In3AlN3As in P3m1, no. 156
functional: PET-MAD-S 1.6 (machine-learned potential)
ΔE_f: -0.25 eV atom⁻¹

SnPbGe2 in Cm
functional: PET-OMat-S (machine-learned potential)
ΔE_f: 0.15 eV atom⁻¹

M'-YTaO4, started as Pc
functional: PBE
remark: doubtful: it includes the strain energy of another functional's geometry
ΔE_f: -3.34 eV atom⁻¹
experimental value: formation enthalpy -2067 kJ/mol, or -3.571 eV/atom (M' monoclinic, powder, 298 K, oxide melt solution calorimetry with literature oxide enthalpies)

GeSi8C in Imm2, no. 44
functional: LAK
remark: doubtful: it includes the strain energy of another functional's geometry
ΔE_f: 0.21 eV atom⁻¹

Li5CoO4 in Aea2, no. 41
functional: PBE+U
ΔE_f: -1.95 eV atom⁻¹

Cd3Zn3SSe5 in P3m1, no. 156
functional: PBEsol
ΔE_f: -0.60 eV atom⁻¹

Hg3S2Se in P-3m1, no. 164
functional: PBEsol
remark: doubtful
ΔE_f: -0.06 eV atom⁻¹

Cr5B2Si in I4/mcm, no. 140
functional: PBEsol
ΔE_f: -0.43 eV atom⁻¹